DFT results

Within PBEsol, trigonal germanium carbide (GeC) (space group P3m1) (-4.5% biaxial strain parallel to (0001)) (remark: without LO-TO splitting) is found to have a highest Γ-point phonon frequency of 814 cm^-1.
Within PBE, tetragonal barium titanium oxide (remark: doubtful) is found to have a lattice parameter c of 4.181 Å. As measured, it has a = 3.99, c = 4.04 Å (tetragonal perovskite).
monoclinic SnZrHf2Se8 (space group P2/m) was studied in PBE+D3(BJ), where its ΔHf equals -1.06 eV atom⁻¹.
rhombohedral ScSbSe2Te (space group R3m) was studied in PET-OMat-S+D3(BJ) (machine-learned potential), where its average volume per atom equals 26.2 Å³ per atom.
NiAs-type SnCu (space group P63/mmc) (+1% uniaxial strain along [0001]) was studied in LDA (remark: without LO-TO splitting), where its highest Γ-point phonon frequency equals 234 cm^-1.
Within PBE, tetragonal Ni2EuGe2 (space group I4/mmm) (ε = -1.5% along [110], all other strain components zero) is found to have a maximum local spin moment of 6.445 μB, a strain energy of 1.919 meV/atom and an applied uniaxial stress (σ > 0 for tension) of -2.159 GPa.
rock salt rubidium fluoride (space group Fm-3m) was studied in PBE+D4 (remark: doubtful), where its hole conductivity effective mass (directional harmonic mean) equals 3.198 m0.
Within PBE+D3(BJ), tetragonal CuSnO2 (space group P4mm) (remark: without LO-TO splitting) is found to have a highest Γ-point phonon frequency of 531 cm^-1.
Within PBEsol, YHfZr3AlN2 (space group P3m1) (on the lattice of ScHfZr3AlN2) is found to have a DOS at the Fermi level of 0.604 states/eV per atom.
tetragonal SnGeO4 (space group P-42_1m) was studied in HSE06@PBE, where its theoretical band gap equals 2.38 eV.
CsLaNb2O7 (space group P4/mmm) was studied in MACE-MPA-0 (machine-learned potential), where its average volume per atom equals 16.3 Å³ per atom. In the lab, it shows a volume of 15.49 Å³/atom (296 K, diffraction).
Within PET-OMAD-S (machine-learned potential), WTiCSi (space group R3m) is found to have a ΔHf of -0.46 eV atom⁻¹.